{"compound": "PdNiGeSi", "space_group": "Pm", "method": "PET-OMat-S (machine-learned potential)", "lowest optical phonon at the zone centre (negative if imaginary) [cm⁻¹]": 91.14}
{"compound": "HfO8Ti2Zr", "space_group": "Imm2", "method": "SevenNet-0 (machine-learned potential)", "volume [Å³ per atom]": 11.9}
{"compound": "monoclinic GeP", "space_group": "C2/m", "method": "rVV10", "bulk modulus [GPa]": 38}
{"compound": "Ga2AlPAs2", "space_group": "Imm2", "system": "+1.2% uniaxial strain along [001]", "method": "DFT (PBE)", "volume [Å³ per atom]": 22.8}
{"compound": "ordered Sn0.0625Ge0.0625Si0.875", "space_group": "P-42m", "method": "GFN1-xTB (tight binding)", "elastic constant C44 [GPa]": 51.37, "Poisson's ratio (Hill average)": 0.284, "Vickers hardness (empirical estimate) [GPa]": 6.311, "longitudinal speed of sound in a polycrystal [km/s]": 7.181, "transverse speed of sound in a polycrystal [km/s]": 3.946, "elastic Debye temperature [K]": 463.2}
{"compound": "MoSTe", "space_group": "R3m", "system": "(0001) plane strained biaxially by +1.2%", "method": "vdW-DF-cx", "lowest optical phonon at the zone centre (negative if imaginary) [cm⁻¹]": 162.2}
{"compound": "GeSi3Sn2", "space_group": "P3m1", "method": "PET-MAD-S 1.6 (machine-learned potential)", "formation energy [eV per atom]": 0.12}
{"compound": "Al4In2NSb5", "space_group": "P3m1", "system": "in the unit cell of In2Ga4NSb5", "method": "DFT (PBEsol)", "mean distance to the nearest neighbour [Å]": 2.518, "mean distance from the Al site to its first shell of neighbours [Å]": 2.546}
{"compound": "PtNiGe", "space_group": "Pm", "system": "+0.8% biaxial strain in the (010) plane", "method": "DFT (PBE)", "density of states within about 0.4 eV of the Fermi level [states/eV per atom]": 0.287, "energy relative to the unstrained cell [meV/atom]": 0.248, "mean in-plane stress, positive in tension [GPa]": 0.266}
{"compound": "t-Se", "system": "(0001) plane strained biaxially by +1.6%", "method": "PBE+D3(BJ)", "lattice constant a [Å]": 4.123, "lattice constant c [Å]": 5.088, "density [g/cm³]": 5.253, "mean distance to the nearest neighbour [Å]": 2.434, "shortest distance from Se to its first shell of neighbours [Å]": 2.434, "longest distance from Se to its first shell of neighbours [Å]": 2.434, "lab value": "unstrained Se (gray hexagonal, P3121): a = 4.366, c = 4.954 Å; unstrained Se (grey, P3121): density 4810 kg/m³"}
{"compound": "KAg2PS4", "space_group": "I-42m", "system": "at 6 GPa", "method": "DFT (PBEsol)", "remark": "doubtful", "mean electronic relative permittivity": 6.942, "long-wavelength refractive index (mean over directions)": 2.635}
{"compound": "Mg3Zn5O8", "space_group": "C2", "method": "DFT (PBE)", "volume [Å³ per atom]": 12.9}
{"compound": "O7Tl4V2", "space_group": "P-3m1", "method": "DFT (PBE)", "formation energy [eV per atom]": -1.73}
{"compound": "Mo3N2", "space_group": "R3m", "method": "PET-OMat-S (machine-learned potential)", "elastic constant C44 [GPa]": 45.80, "Poisson's ratio (Hill average)": 0.395, "longitudinal speed of sound in a polycrystal [km/s]": 6.451, "transverse speed of sound in a polycrystal [km/s]": 2.693, "elastic Debye temperature [K]": 404.2}
{"compound": "ordered Ga0.5In0.5N", "space_group": "C2/m", "method": "DFT-LDA", "remark": "doubtful: the gap is so narrow that the bands may be crossed or inverted", "calculated band gap [eV]": 0.14, "lab value": "Ga0.5In0.5N (alloy, wurtzite, P63mc): band gap 1.75 eV (film, 295 K, optical absorption)"}
{"compound": "AlGaIn2Se6", "space_group": "Cm", "method": "DFT (PBE)", "calculated smallest direct gap [eV]": 0.844}
{"compound": "W2Mo2STe7", "space_group": "Cm", "method": "DFT (PBE)", "hole mass (harmonic mean over directions) [m_e]": 2.409}
{"compound": "WSe3", "space_group": "Pm-3m", "method": "DFT (PBEsol)", "density [g/cm³]": 6.002, "mean distance to the nearest neighbour [Å]": 2.441, "lattice constant a [Å]": 4.883, "mean distance from the Se site to its 2 nearest neighbours [Å]": 2.441}
{"compound": "AlLaO6Sc2", "space_group": "R3", "method": "DFT (PBE)", "lowest optical phonon at the zone centre (negative if imaginary) [cm⁻¹]": 73.01}
{"compound": "Al3As2P", "space_group": "P3m1", "system": "(0001) plane strained biaxially by -1.2%", "method": "DFT (PBEsol)", "static dielectric constant": 11.1}
{"compound": "wurtzite AsIn", "system": "(0001) plane strained biaxially by +0.5%", "method": "DFT (PBEsol)", "lattice constant a [Å]": 4.310, "lattice constant c [Å]": 7.028, "density [g/cm³]": 5.575, "mean distance to the nearest neighbour [Å]": 2.637, "shortest distance from In to its first shell of neighbours [Å]": 2.637, "longest distance from In to its first shell of neighbours [Å]": 2.640, "lab value": "unstrained AsIn (wurtzite, P63mc): a = 4.274 Å; unstrained AsIn (zincblende, F-43m): density 5.667 g/cm³"}
{"compound": "La4InSnSi4", "space_group": "P4/m", "system": "at 6 GPa", "method": "DFT (PBEsol)", "density of states within about 0.2 eV of the Fermi level [states/eV per atom]": 0.449}
{"compound": "Ti2CrMoAl12", "space_group": "P4/mmm", "method": "DFT (PBE)", "density of states within about 0.4 eV of the Fermi level [states/eV per atom]": 0.408, "spin polarisation near the Fermi level [%]": 2.36, "largest spin moment on one atom [μB]": 1.871}
{"compound": "CZr", "space_group": "R-3m", "method": "DFT (PBEsol)", "density [g/cm³]": 5.212, "mean distance to the nearest neighbour [Å]": 1.812, "lattice constant a [Å]": 3.461, "lattice constant c [Å]": 19.03, "mean distance from the Zr site to its 3 nearest neighbours [Å]": 2.181, "lab value": "CZr (Fm-3m): density 6730 kg/m³"}
{"compound": "S4Se4TiZr3", "space_group": "P3m1", "method": "DFT (PBEsol)", "remark": "doubtful: it includes the strain energy of another functional's geometry", "formation energy [eV per atom]": -1.39}
{"compound": "TaNbMo2P4", "space_group": "Amm2", "system": "+3% biaxial strain in the (001) plane", "method": "r2SCAN meta-GGA", "calculated band gap [eV]": 0.00}
{"compound": "ordered In0.6Ga0.4As", "space_group": "Cm", "system": "(100) plane strained biaxially by -2%", "method": "DFT (PBE)", "energy relative to the unstrained cell [meV/atom]": 8.022, "mean in-plane stress, positive in tension [GPa]": -2.268}
{"compound": "Cd2F6Hg", "space_group": "Immm", "method": "SevenNet-l3i5 (machine-learned potential)", "remark": "without LO-TO splitting", "highest zone-center phonon frequency [cm⁻¹]": 350}
{"compound": "Be", "space_group": "Im-3m", "method": "rVV10", "volume [Å³ per atom]": 7.7, "lab value": "Be (P63/mmc): volume 8.11 Å³/atom (diffraction)"}
{"compound": "Al2PdTi", "space_group": "Fm-3m", "system": "4.5 GPa", "method": "DFT (PBEsol)", "lattice constant a [Å]": 6.142, "density [g/cm³]": 5.968, "mean distance to the nearest neighbour [Å]": 2.660, "mean distance from the Pd site to its 8 nearest neighbours [Å]": 2.660}
{"compound": "NbO2", "system": "sheet", "method": "DFT (PBEsol)", "work function [eV]": 7.10}
{"compound": "PtS4Sn", "system": "2D slab", "method": "r2SCAN meta-GGA", "calculated band gap [eV]": 1.47}